DFT results

## ordered In₁.₅Al₀.₅PN (Amm2, #38)
DFT (r2SCAN) results
volume: 18.8 Å³ per atom

## vacancy-ordered double perovskite Cs₂SnBr₆
DFT (LDA) results
volume: 32.4 Å³ per atom

## Cu₃Ag₃Sn₂ (R3m, #160)
DFT (LDA) results
volume: 15.6 Å³ per atom

## SrTl (Pm-3m, #221)
MACE-MPA-0 (machine-learned potential) results
volume: 34.9 Å³ per atom
expt.: volume = 32.58 Å³/atom (diffraction)

## Se (P3₁21, #152), +1.5% biaxial strain in the (0001) plane
PBE+D3(BJ) results
volume: 25.0 Å³ per atom
expt.: unstrained Se (P3121): volume = 26.10 Å³/atom (diffraction)

## Ti₂N₂O (Cmc2₁, #36)
RPBE results
volume: 17.1 Å³ per atom

## Sc2AlP3 (P-6m2), at 5 GPa
DFT (PBEsol) results
volume: 17.0 Å³ per atom

## HfSSe (C2/m, #12)
PBE+D3(BJ) results
volume: 23.0 Å³ per atom

## PbZnSSe (Pmm2, #25)
MACE-MPA-0 (machine-learned potential) results
volume: 28.8 Å³ per atom

## ordered Hg₀.₅Cd₀.₅S (P4/mmm, #123)
DFT (PBEsol) results
volume: 20.1 Å³ per atom

## BaMnS₃ (P6₃/mmc, #194), no spin
DFT (PBE) results
volume: 21.3 Å³ per atom

## Ta2CrC3 (Immm)
DFT (PBEsol) results
volume: 10.3 Å³ per atom

## Co₂PtPd (Pmmm, #47), +1.5% biaxial strain in the (001) plane
DFT (PBEsol) results
volume: 13.1 Å³ per atom

## L10 FeNi
PET-OMat-S (machine-learned potential) results
volume: 11.2 Å³ per atom
expt.: volume = 11.49 Å³/atom (diffraction)

## Th3Al2 (P4/mbm), -1.5% biaxial strain in the (001) plane
DFT (PBEsol) results
volume: 26.1 Å³ per atom

## ordered Sn₀.₇₅Si₀.₂₅ (P3m1, #156)
GFN1-xTB (tight binding) results
volume: 30.7 Å³ per atom

## ordered MoTiSi₁.₅Ge₀.₅ (Pm, #6), -0.5% biaxial strain in the (001) plane
PET-OMAD-S (machine-learned potential) results
volume: 14.8 Å³ per atom

## ordered Co₂Si₀.₇₅Ge₀.₂₅ (Pm, #6)
DFT (PBE) results
volume: 10.9 Å³ per atom

## novgorodovaite (CaCH₂O₃Cl)
DFT (r2SCAN) results
volume: 11.7 Å³ per atom
expt.: volume = 11.88 Å³/atom (diffraction)

## Hf₂WGeO₈ (P2, #3)
DFT (PBEsol) results
volume: 13.7 Å³ per atom

## TiO₂ (P6₄22, #181), -1% biaxial strain in the (0001) plane
Buckingham (force field) results
volume: 21.3 Å³ per atom
expt.: unstrained TiO2 (P42/mnm): volume = 10.41 Å³/atom (diffraction)

## CaPb₂ (P6₃/mmc, #194)
optB88-vdW results
volume: 33.9 Å³ per atom

## PbHgSSe (P3m1, #156)
PET-MAD-S 1.6 (machine-learned potential) results
volume: 32.8 Å³ per atom

## TiTaCV (R3m, #160)
DFT (PBE) results
volume: 13.9 Å³ per atom

## HfPtSe₄ (P2/m, #10), -1.2% biaxial strain in the (100) plane
PBE+D3(BJ) results
volume: 22.1 Å³ per atom

## Zr₂CS₂ (I4/mmm, #139)
rVV10 results
volume: 21.1 Å³ per atom

## Sb₂Te₃ (R-3m, #166), -2% biaxial strain in the (0001) plane
r2SCAN+D3(BJ) results
volume: 32.1 Å³ per atom
expt.: unstrained Sb2Te3 (R-3m): volume = 31.97 Å³/atom (302 K, diffraction)

## Pt3PdSi4 (Pm), +0.75% biaxial strain in the (010) plane
PET-OMAD-S (machine-learned potential) results
volume: 14.9 Å³ per atom

## CdMnTe₂ (Cm, #8), -1.5% uniaxial strain along [010]
PET-OMat-S (machine-learned potential) results
volume: 33.9 Å³ per atom

## Cu₂PI (P3m1, #156)
PBEsol+D3(BJ) results
volume: 20.5 Å³ per atom

## 18R-ZnS, started as R3m (form 1)
PET-OMAD-S (machine-learned potential) results
volume: 19.2 Å³ per atom
expt.: ZnS (4-layer polytype, P63mc): volume = 19.81 Å³/atom (diffraction)

## AuInSe2 (P3m1)
DFT (r2SCAN) results
volume: 28.7 Å³ per atom